Calculated properties

## α-Ta5Si3
rev-vdW-DF2 results
volume: 15.9 Å³/atom
experiment: volume = 15.76 Å³/atom (diffraction)

## amorphous In-Ga-Zn-O (In:Ga:Zn = 4:1:1), O atom (bonded to 3 In and 1 Zn; 3.50 Å from the defect) at interstitial H (charge +1; as a hydroxyl; nearest metals In at 2.6 Å, In at 2.6 Å, In at 2.7 Å, In at 3.2 Å and In at 3.5 Å)
DFT (r2SCAN) results
remark: not checked against measurements; a learned potential made the glass; the structure isn't a minimum in HSE06; without the cell's charged background, about 0.2 eV higher per unit of positive charge; with the core hole its sign may differ
initial-state O 1s binding-energy shift (relative to its element's mean in the defect-free film): 0.15 eV
initial-state O 1s binding-energy shift (relative to the same atom without the defect): 0.07 eV

## bond scission in COH* to give OH* and a carbon adatom on the Al-terminated (110) facet of γ-TiAl
rev-vdW-DF2 results
C-O distance in the transition state (breaking bond): 1.77 Å
magnitude of the transition state's imaginary frequency (rigid slab): 295 cm-1
net Bader charge on the adsorbate in the transition state: -2.24 e
zero-point correction to the forward barrier: -0.03 eV

## CpH adsorbed on Mo(321)
detailed balance with unit sticking on r²SCAN+rVV10//rev-vdW-DF2 results
remark: the same calculation in rev-vdW-DF2 missed its lab check on binding energies
log10 of the desorption rate constant in s⁻¹ (200 °C): -13.6
log10 of the desorption rate constant in s⁻¹ (300 °C): -8.1
log10 of the desorption rate constant in s⁻¹ (400 °C): -4.3